According to derived from perturbation theory for the dielectric response (r2SCAN), half-Heusler PtSnZr has a greatest of the three principal refractive indices of 3.93 and a largest principal value of Z*(Zr) of 2.57 e.

At the r²SCAN level, trigonal Ga3N3Na2 (space group P3m1, No. 156) shows a smallest principal value of ħω_p of 0.04 eV, a solar absorptance of a flat surface of 56 %, a plasmonic figure of merit −ε′/ε″ at 633 nm of 0.09, a reflectivity at 633 nm of 28 %, a light transmittance τv of a layer of thickness 10 nm under daylight illumination of 82 % and a reflectance difference between polarizations at 633 nm of 30 points.

According to r2SCAN+rVV10, rhombohedral Cl4InTl3 (space group R-3m, No. 166) (remark: without LO-TO splitting) has a highest optical phonon frequency at Γ of 143 cm-1.

According to r²SCAN, monoclinic FeKSe2 (space group C2/c, No. 15) has a largest principal effective mass of holes of 5.253 m₀ and an energy separation between the highest and second-highest valence bands at the VBM k-point of 0.43 eV.

At the r²SCAN level, rhombohedral Al3Ca2Si (space group R-3m, No. 166) shows a width of the energy window where the principal components of Re ε differ in sign of 0.00 eV, a CIELAB chroma of 2, a lightness index L* of 81, a colour coordinate a* of 1, a yellowness (b*) of 1 and a smallest principal value of ħω_p of 4.70 eV.

At the r²SCAN level, monoclinic Al2C3PaY (space group Cm, No. 8) shows a calculated band gap Eg of 0.22 eV.

According to r2SCAN, of the electrons alone, at long wavelengths, orthorhombic GaKNa2O3 (space group Pnma, No. 62) has a refractive index (RI) of 1.680 and a birefringence Δn of 0.023.

According to r²SCAN, NaBaAg (space group P-6m2) has a net magnetic moment μ of 0.00 μB/atom.

According to r2SCAN+rVV10, for its lowest face, orthorhombic KN2Na2Ni2 (space group Cmmm, No. 65) has a surface energy of 0.44 J/m^2 and a WF of 1.98 eV.

At the phonons alone in r2SCAN, at 300 K level, KCu2Te2 (space group I4/mmm) shows an electronic mean free path ℓ at T = 300 K calculated with r²SCAN of 8.1 nm.

At the r2SCAN+U level, bixbyite-type Cr2O3 shows a calculated minimum direct band gap of 1.88 eV. In experiments on Cr2O3 (corundum, R-3c), the smallest direct gap is 3.2 eV (film, 300 K, UV-Vis-IR absorption).

At the r2SCAN+rVV10 level, hexagonal Ca2Ga2I (space group P63/mmc, No. 194) shows a mass density of 4.30 g/cc, an energy relative to competing phases of -34 meV/atom, an atomization energy per atom of 3.38 eV atom⁻¹ and an electronic DOS g(EF) of 0.23 per eV per atom.